DFT results

At the PBEsol0 level, a neutral fluorine-site vacancy (site 1 of 2) in NbS2F2 in P-1, triclinic (30-atom supercell) (remark: doubtful) shows a calculated widest gap in the density of states around EF of 2.203 eV.

According to hybrid DFT (HSE06), Zn substituting for Ga (site 2 of 2) in InGa2BP4 in R3m (1 in 8) has a calculated widest gap in the density of states around EF of 0.880 eV and a calculated gap between the highest occupied and lowest unoccupied levels of 0.000 eV.

According to HSE06+D3(BJ), beryllium incorporated on the selenium sublattice (site 1 of 2) in gamma-InSe (1 in every 14 substituted) (remark: doubtful) has a calculated widest gap in the density of states around EF of 0.662 eV. Experimentally, undoped InSe (R3m) has a band gap of 1.22 eV (modulated reflectance at room temperature).

At the HISS level, Ga substituting for Co in CoB2O4 in C2/c (25% Ga) (remark: not the ground state; doubtful) shows a calculated widest gap in the density of states around EF of 2.923 eV.

At the DFT-LDA level, neutral interstitial tellurium in BaSn2Te3 in Pmc21, orthorhombic (24-atom supercell) shows a calculated widest gap in the density of states around EF of 0.381 eV and a calculated gap between the highest occupied and lowest unoccupied levels of 0.381 eV.

According to DFT (PBEsol), germanium incorporated on the bismuth sublattice (next to 1 Sb and 5 Se) in Bi3SbSe3 in P21/m, monoclinic (1 in every 12 substituted) (remark: doubtful: the cells may differ in a second way, such as a distortion that only some of them made, so their differences needn't come from the stated change) has a calculated widest gap in the density of states around EF of 0.258 eV and a calculated gap between the highest occupied and lowest unoccupied levels of 0.000 eV.

According to DD-RSH-CAM, columbite-type SnO2 has a calculated widest gap in the density of states around EF of 4.476 eV and a calculated gap between the highest occupied and lowest unoccupied levels of 4.476 eV. Experiment gives SnO2 (Pbcn) a band gap of 3.74 eV (film, optical transmission).

According to DD-r²SCANH, arsenic incorporated on the antimony sublattice in Sb2Se2Te in R-3m, rhombohedral (1 in every 14 substituted) has a calculated widest gap in the density of states around EF of 0.890 eV and a calculated gap between the highest occupied and lowest unoccupied levels of 0.890 eV.